With B3LYP, we obtain for argyrodite-type Ag₇AsS₆ a calculated minimum direct band gap of 1.83 eV. Calculations on chalcopyrite ZnGeP2 (I-42d) with HSE06+D3 yield a calculated minimum direct band gap of 1.98 eV. In the lab, it shows a smallest direct gap of 2.34 eV (300 K, reflectance spectra). Calculations on BaLa2In2S7 (Pbam) (on the r2SCAN structure) with G0W0@PBE yield a calculated minimum direct band gap of 2.37 eV. With HLE17, we obtain for neodymium vanadate (I4₁/amd) (single point on the r2SCAN geometry) (remark: 4f levels left out) a calculated minimum direct band gap of 3.13 eV. As measured, NdVO4 (I41/amd) has an optical gap of 3.72 eV (at room temperature, by reflectance and optical absorption, on a single crystal).